First-principles data

monoclinic Ti6Al3C2N (space group Cm), (010) in-plane biaxial strain of +2.4% | MACE-MPA-0 (machine-learned potential) | average volume per atom: 14 A^3/atom
rhombohedral FrRb2Ag3Sb2 (space group R-3m) | PET-MAD-S 1.6 (machine-learned potential) | average volume per atom: 36 A^3/atom
tetragonal CsNaIn2Si2 (space group P4mm) | r2SCAN+SOC | average volume per atom: 31 A^3/atom
triclinic LiMgBO3 (space group P-1) | DFT (LDA) | average volume per atom: 9 A^3/atom
CaAuAgIn (space group F-43m) | MS1 | average volume per atom: 21 A^3/atom
cubic RhAl3 (space group Pm-3n) | hybrid DFT (HSE06) | average volume per atom: 14 A^3/atom
Ti3Pd5 (space group P4/mmm), -0.8% biaxial strain in the (110) plane | DFT (r2SCAN) | average volume per atom: 15 A^3/atom
orthorhombic NaTl3Br4 (space group Cmmm) | LAK | average volume per atom: 36 A^3/atom
orthorhombic Zr6Ta3Ir2Rh (space group Cmmm) | DFT-PBEsol | average volume per atom: 18 A^3/atom
tetragonal Ta2Cu (space group I4/mcm) | DFT-PBEsol | average volume per atom: 16 A^3/atom
hexagonal ZnS, (10-10) in-plane biaxial strain of +1% | PET-OMAD-S (machine-learned potential) | average volume per atom: 19 A^3/atom; vs expt.: unstrained ZnS (P63mc): volume 19.81 Å³/atom (diffraction)
cubic LaCu4Pd (space group F-43m) | TM | average volume per atom: 15 A^3/atom
zinc-blende MgTe | PBEsol+D3(BJ) | average volume per atom: 32 A^3/atom; vs expt.: MgTe (P63mc): volume 32.42 Å³/atom (diffraction)
tetragonal YIrP2 (space group I-4m2) | DFT-PBEsol | average volume per atom: 18 A^3/atom
Au2AgSn (space group P4/mmm) | DFT (r2SCAN) | average volume per atom: 19 A^3/atom
cubic CaPdF6 (space group Fm-3m) | hybrid DFT (HSE06) | average volume per atom: 18 A^3/atom; vs expt.: CaPdF6 (R-3): volume 14.18 Å³/atom (diffraction)
orthorhombic BaAuSi (space group Pmma) | DFT (r2SCAN) | average volume per atom: 27 A^3/atom
CdMg3Te4 (space group Pmm2) | DFT (r2SCAN) | average volume per atom: 34 A^3/atom
rhombohedral ZrNBr (space group R-3m) | r2SCAN+rVV10 | average volume per atom: 19 A^3/atom; vs expt.: ZrNBr (Pmmn): volume 21.37 Å³/atom (diffraction)
cubic RuNiCuGa (space group F-43m) | LAK | average volume per atom: 13 A^3/atom
tetragonal In2GaAl2As5 (space group I-4m2) | DFT (r2SCAN) | average volume per atom: 25 A^3/atom
hexagonal HfV3B8 (space group P6/mmm) | DFT-PBEsol | average volume per atom: 8 A^3/atom
Al3InN4 (space group P-43m) | r2SCAN+D4 | average volume per atom: 11 A^3/atom
tetragonal Au4Si (space group I-42m), -1.5% uniaxial deformation along [110] | hybrid DFT (HSE06) | average volume per atom: 18 A^3/atom
Ga5PAs4 (space group I-4) | DFT (LDA) | average volume per atom: 22 A^3/atom
tetragonal Mg3BN3 (space group P4/mmm), at 8 GPa | DFT (r2SCAN) | average volume per atom: 10 A^3/atom; vs expt.: Mg3BN3 (P63/mmc) at ambient pressure: volume 12.46 Å³/atom (diffraction)
cubic ZrNbW4 (space group F-43m) | DFT (r2SCAN) | average volume per atom: 18 A^3/atom
trigonal CuInS2 (space group P3m1) | SOGGA | average volume per atom: 19 A^3/atom; vs expt.: CuInS2 (I-42d): volume 21.04 Å³/atom (diffraction)
In3B2As5 (space group Imm2) | DFT-PBEsol | average volume per atom: 21 A^3/atom
rhombohedral Bi2Se3 (space group R-3m) | r2SCAN+D3(BJ) | average volume per atom: 29 A^3/atom; vs expt.: volume 28.38 Å³/atom (diffraction)
BaRu2P2 (space group Fmmm) | DFT (r2SCAN) | average volume per atom: 20 A^3/atom
cubic Sn7Pb (space group P-43m) | revTPSS | average volume per atom: 36 A^3/atom